Calculated properties

Co2Mn3 in C2/m was studied in MEAM (force field), where its volume equals 11.6 Å³/atom. Within rev-vdW-DF2, WSSe in Pnnm is found to have a volume of 19.3 Å³/atom. Within DFT (r2SCAN), hexagonal-diamond germanium is found to have a volume of 22.8 Å³/atom. When Ge (Fd-3m) is measured, the volume is 22.63 Å³/atom (298 K, diffraction). AlVW in P3m1 was studied in DFT (r2SCAN), where its volume equals 14.7 Å³/atom.